Calculated properties

Hg3S2Te [#156], zinc dopant on a mercury site (Zn_{Hg}) (next to 3 S and 1 Te), 1 in every 12 substituted by PET-OMat-S+D3(BJ) (machine-learned potential) => substitution energy E_sub -0.84 eV
(110) MnFe2Co surface [#99], 6.0 Å thick film by PBE => D(E) averaged from about 0.2 eV below to about 0.2 eV above E_F 1.354 states/eV per atom, DOS spin polarization near E_F 0.89 %, highest spin magnetic moment among all atomic sites 3.141 μB
YGa2 [#191], neutral missing gallium atom (v_{Ga}), 24-atom cell, Ga-rich growth conditions by PET-MAD-S 1.6 (machine-learned potential) => defect formation enthalpy ΔH_f 1.52 eV
WSSe [#164] by r2SCAN+D3(BJ) => calculated min. direct gap 1.766 eV [experiment: WSSe (alloy, P63/mmc): optical gap = 1.77 eV (1 layer, micro-photoluminescence peak)]
(11-20) AuAg surface [#187], 8.6 Å thick film by PBE (remark: doubtful) => D(E) averaged from about 0.2 eV below to about 0.2 eV above E_F 0.346 states/eV per atom
TaPbSe2 [P-6m2] by SCAN (remark: doubtful) => D(E) averaged from about 0.4 eV below to about 0.4 eV above E_F 0.372 states/eV per atom
CoPtB [#69] by PBEsol => cell volume per atom 10.5 Å3/atom
(100) TiWNi4 surface [#12], 3.9 Å thick film by revPBE => D(E) averaged from about 0.2 eV below to about 0.2 eV above E_F 1.417 states/eV per atom
PbFI [P4/nmm], sheet, 2 layers by LDA => EA 4.70 eV
(11-20) WZ InAs surface, 4.3 Å thick film by PBEsol => surface energy per unit area 0.43 J/m^2 [experiment: InAs (F-43m): surface energy = 0.43 J/m² (single crystal, (110) face, indentation)]
HfTa2Si6 [C222], (001) surface, 13.3 Å film by PBEsol => work function φ 4.26 eV
(001) PbSeO3 surface [#11], 12.8 Å thick film by PET-OMat-S (machine-learned potential) => surface energy per unit area 0.10 J/m^2